Q: What does r²SCAN+D3(BJ)-ATM give for As2In4PSb (space group No. 38)?
A: The volume is 29.1 Å³/atom.

Task: estimate the PET-OMat-S (machine-learned potential) result for CoNiO2 (space group No. 166) (+0.75% uniaxial strain along [0001]).
Answer: volume 9.7 Å³/atom

Task: estimate the DFT (PBE) result for a sheet of SnPtS4.
Answer: electron affinity 4.82 eV

Task: estimate the DFT (PBEsol) result for InN2Sc (space group No. 123) (remark: doubtful).
Answer: static dielectric constant 62.4

Q: What does DFT (r2SCAN) give for chalcopyrite AgInTe2?
A: The elastic constant C33 is 53.37 GPa, the elastic constant C44 is 20.13 GPa, the Poisson's ratio (Hill average) is 0.354, the longitudinal speed of sound in a polycrystal is 3.293 km/s, the transverse speed of sound in a polycrystal is 1.567 km/s and the elastic Debye temperature is 161.9 K.
Experimentally, it has a longitudinal speed of sound of 3.159 km/s (diamond-like, ceramic, ultrasonic resonance interference), a transverse speed of sound of 1.516 km/s (diamond-like, ceramic, ultrasonic resonance interference) and a Debye temperature of 156 K (chalcopyrite, calorimetric, 0 K value, low-temperature specific heat).

Q: What does CHGNet 0.3.0 (machine-learned potential) give for BaO6SrTiZr (space group No. 216) (-1.6% biaxial strain in the (001) plane)?
A: The energy relative to the unstrained cell is 6.582 meV/atom and the mean in-plane stress, positive in tension is -4.998 GPa.

Task: estimate the PW91 result for Cr2WMoN4 (space group P3m1) (-3% biaxial strain in the (0001) plane).
Answer: calculated band gap 0.00 eV

Task: estimate the DFT (PBE) result for BiMn2O6Sc (space group No. 146).
Answer: magnetic moment 0.80 μB/atom

Q: What does PBE+U give for Fe23Gd3Y3 (space group No. 160)?
A: The lattice constant a is 8.516 Å and the lattice constant c is 20.87 Å.

Task: estimate the CHGNet 0.3.0 (machine-learned potential) result for TiW2 (space group No. 69).
Answer: bulk modulus 264 GPa

Task: estimate the DFT (r2SCAN) result for BiGaSe2Te (space group No. 8).
Answer: hole mass (harmonic mean over directions) 0.274 m_e

Q: What does hybrid DFT (HSE06) give for O9Pb3Ti2Zr (space group No. 99)?
A: The calculated band gap is 2.88 eV.

Q: What does r²SCAN+D3(BJ) give for HfS5SeSn2 (space group No. 156)?
A: The volume is 23.3 Å³/atom.

Q: What does PET-MAD-S 1.6 (machine-learned potential) give for Hg2PbSe2Te (space group No. 71)?
A: The formation energy is -0.26 eV/atom.

Q: What does DFT (PBEsol) give for C5Si4Sn (space group No. 160)?
A: The lattice constant a is 3.173 Å, the lattice constant c is 39.21 Å, the density is 4.241 g/cm³ and the mean distance to the nearest neighbour is 1.902 Å.

Q: What does PET-MAD-S 1.6 (machine-learned potential) give for O5SbTa (space group No. 63)?
A: The lowest optical phonon at the zone centre (negative if imaginary) is -171.9 cm⁻¹.

Task: estimate the GW (G0W0 from PBEsol) result for corundum-type In2S3 (+3% biaxial strain in the (11-20) plane).
Answer: calculated smallest direct gap 0.958 eV
Measurements on unstrained In2S3 (β, I41/amd) find a smallest direct gap of 2.03 eV (300 K, optical).

Task: estimate the DFT (PBE) result for wurtzite InAs (space group P63mc) (-1.5% biaxial strain in the (0001) plane).
Answer: volume 29.0 Å³/atom
Experiment gives unstrained InAs (F-43m) a volume of 27.79 Å³/atom (diffraction).

Task: estimate the r²SCAN+rVV10 result for BaSrTi2O6 (space group Pmm2).
Answer: formation energy -3.52 eV/atom

Task: estimate the DFT (PBE) result for Cd3SeTe2 (space group No. 21) (-3% biaxial strain in the (100) plane).
Answer: density of states within about 0.2 eV of the Fermi level 0.008 states/eV per atom, energy relative to the unstrained cell 11.49 meV/atom and mean in-plane stress, positive in tension -1.990 GPa

Task: estimate the DFT (PBE) result for NaNbO2 (space group P63/mmc).
Answer: elastic constant C33 248.4 GPa and elastic constant C44 71.76 GPa

Q: What does DFT (PBE) give for H3NaOV (space group No. 2) (remark: not the ground state)?
A: The magnetic moment is 0.17 μB/atom.

Q: What does DFT-LDA give for NaYF4 (space group R-3m) (at 7.5 GPa)?
A: The lattice constant a is 3.763 Å, the lattice constant c is 17.19 Å, the density is 4.439 g/cm³, the mean distance to the nearest neighbour is 2.178 Å, the shortest distance from F to its first shell of neighbours is 2.091 Å and the longest distance from F to its first shell of neighbours is 2.660 Å.
As measured, NaYF4 (β, fluorite structure, Fm-3m) at ambient pressure has a density of 3.87 g/cm³ (298 K).

Task: estimate the DFT (r2SCAN) result for PtSi (space group No. 59) (on the lattice of NiSi).
Answer: elastic Debye temperature 468.1 K

Task: estimate the PET-OMAD-S (machine-learned potential) result for In3BP2As2 (space group R3m).
Answer: lowest optical phonon at the zone centre (negative if imaginary) 33.30 cm⁻¹

Q: What does MACE-MPA-0 (machine-learned potential) give for IrO4Rh (space group No. 65)?
A: The volume is 11.0 Å³/atom.

Q: What does DFT (PBEsol) give for HfN2Zr (space group No. 123) (+1% biaxial strain in the (001) plane)?
A: The volume is 11.8 Å³/atom.

Task: estimate the DFT (PBEsol) result for AlInO3 (space group No. 155).
Answer: bulk modulus 201 GPa

Task: estimate the DFT (r2SCAN) result for Na2S (space group Pnma) (remark: doubtful: it includes the strain energy of another functional's geometry).
Answer: energy relative to the Fm-3m structure 33.81 meV/atom

Task: estimate the PBE+D4 result for Ag2NaPS4 (space group No. 82).
Answer: volume 22.3 Å³/atom

Task: estimate the vdW-DF2 result for CuKMoN2 (space group No. 115) (-1.5% uniaxial strain along [100]).
Answer: volume 17.6 Å³/atom

Q: What does PBE+D3(BJ) give for Ga2SeS (space group P63mc) (-1% uniaxial strain along [1-100])?
A: The hole mass (harmonic mean over directions) is 0.330 m_e, the energy relative to the unstrained cell is 0.759 meV/atom and the uniaxial stress, positive in tension is -0.935 GPa.